First-principles data

crystal  symmetry  theory  volume [Å³/atom]  measured
AlLiSr  P6₃/mmc, no. 194  SevenNet-l3i5 (machine-learned potential)  28.3  -
monoclinic InGaO3  C2/m  DFT-PBEsol  12.3  InGaO3 (P63/mmc): volume = 11.42 Å³/atom (diffraction)
SbY  Immm, no. 71  DFT (LDA)  27.8  SbY (Fm-3m): volume = 29.28 Å³/atom (diffraction)
SiTi  Cmmm, no. 65  DFT-PBEsol  14.1  -